Within PBE+D3(BJ), B4N3P (space group Pmm2, #25) is found to have an atomic volume of 10.5 A^3/atom.
Within PET-OMat-S (machine-learned potential), Sr2CdMoS6 (space group I4/m, #87) is found to have an atomic volume of 22.9 A^3/atom.
Within PBEsol, GeSi2O6 (space group C222, #21) (P = 6 GPa) is found to have an atomic volume of 13.9 A^3/atom.
Within Tersoff (force field), ordered Si0.5Ge0.5 (space group Pmna, #53) (-1% equibiaxial strain in (001)) is found to have an atomic volume of 21.0 A^3/atom.
CePb2TaO6 (space group R3) was studied in MACE-MPA-0 (machine-learned potential), where its atomic volume equals 16.3 A^3/atom.
Within PBE, Co3Pd2Ni3 (space group Pm, #6) (-1% equibiaxial strain in (001)) is found to have an atomic volume of 12.0 A^3/atom.
Within PET-OMAD-S (machine-learned potential), ordered Mg0.25Zn0.75O (space group I-42m, #121) (-1.5% equibiaxial strain in (001)) is found to have an atomic volume of 11.7 A^3/atom.
MgTiSe3 (space group Cm, #8) was studied in r2SCAN, where its atomic volume equals 23.0 A^3/atom.
ordered GaP0.2As0.4Sb0.4 (space group R3m, #160) was studied in PET-MAD-S 1.6 (machine-learned potential), where its atomic volume equals 24.7 A^3/atom.
Within PBE, ordered Sn0.125Ge0.125Si0.75 (space group R3m, #160) (+1.2% equibiaxial strain in (0001)) is found to have an atomic volume of 22.9 A^3/atom.
Within PBEsol, CdHgTe2 (space group P3m1) (-1% uniaxial strain along [11-20]) is found to have an atomic volume of 34.1 A^3/atom.
Within PBE, Al2GaP3 (space group Cm, #8) is found to have an atomic volume of 21.1 A^3/atom.
Within CHGNet 0.3.0 (machine-learned potential), NaNbS2 (space group P6_3/mmc, #194) (-3% equibiaxial strain in (11-20)) is found to have an atomic volume of 17.5 A^3/atom. Measurements on unstrained NaNbS2 (P63/mmc) find a volume of 17.81 Å³/atom (diffraction).
ordered CdS0.875Se0.125 (space group P2/m, #10) was studied in PBEsol, where its atomic volume equals 20.1 A^3/atom.
Within PET-OMat-S (machine-learned potential), ordered Ge0.5SiSn0.5C (space group Imm2, #44) (+0.75% equibiaxial strain in (010)) is found to have an atomic volume of 15.5 A^3/atom.
Within MACE-MPA-0 (machine-learned potential), Mo2CrN3 (space group R-3, #148) is found to have an atomic volume of 9.5 A^3/atom.